Computed values

formula  symmetry  system  measured  theory  remark  heat of formation [eV atom⁻¹]
orthorhombic ordered Ge0.5Si0.5O2  Cmmm  -  -  BLYP  -  -2.09
rhombohedral TiRe3S4Te4  R3m  -  -  PBE  doubtful: it includes the strain energy of another functional's geometry  -0.50
tetragonal LaRh2InSb  I4mm  -  -  PBEsol  -  -0.64
cubic GaB3P4  P-43m  -  -  SCAN  -  -0.27
orthorhombic Ge2Si  Imm2  -  -  r²SCAN  -  0.01
wurtzite Si0.5Ge0.5  P63mc  -  -  SevenNet-0 (machine-learned potential)  -  0.00
rhombohedral Hf2Si3C5  R3m  -  -  PBE  -  -0.08
cubic Si3P4  I-43d  -  -  PBE  -  0.04
tetragonal Re2MoO9  I4/mmm  I4/mmm ordering, 56% unlike pairs  -  PBE  -  -1.75
KCuMnS2  I-4m2  -  -  PET-OMat-S (machine-learned potential)  -  -0.74
rhombohedral ordered RuSi0.25Ge0.75  R3  -  -  PBEsol  -  -0.41
tetragonal Ta3NbSi4C8  I-4m2  -  -  PBEsol  -  0.22
trigonal ScGe2SbSe5  P3m1  -  -  LDA  -  -0.64
trigonal Pb3Ge2Sn  P3m1  -  -  r²SCAN  doubtful: it includes the strain energy of another functional's geometry  0.19
trigonal ordered SnS1.5Se0.5  P3m1  -  -  MACE-MPA-0 (machine-learned potential)  doubtful: it includes the strain energy of another functional's geometry  -0.35
spinel magnesium ferrite  -  -  formation enthalpy -1428 kJ/mol (α, cubic)  PBEsol  not the ground state  -1.62
orthorhombic NaLaPb2O6  Amm2  -  -  r²SCAN  doubtful: it includes the strain energy of another functional's geometry  -1.75
orthorhombic Sm2MnSbO7  Imma  -  -  PBE+U  -  -2.91
trigonal ScCuS2  P3m1  -  -  SCAN  -  -1.53
Ag3Sn  I4/mmm  -  Ag3Sn (Pmmn): formation enthalpy -18.76 kJ/mol (298.15 K, solid-state EMF at 327-427 K)  PET-OMat-S (machine-learned potential)  -  -0.01
trigonal RbFeS2O8  P-3m1  -  -  PBE+U  -  -1.98
SrCuP  P63/mmc  -  -  MACE-MPA-0 (machine-learned potential)  -  -0.83
monoclinic HfMoN2  C2/m  -  -  PW91  doubtful: it includes the strain energy of another functional's geometry  -0.94
trigonal ordered ZnS0.875Se0.125  P3m1  -  -  PBE+D3  doubtful: it includes the strain energy of another functional's geometry  -0.84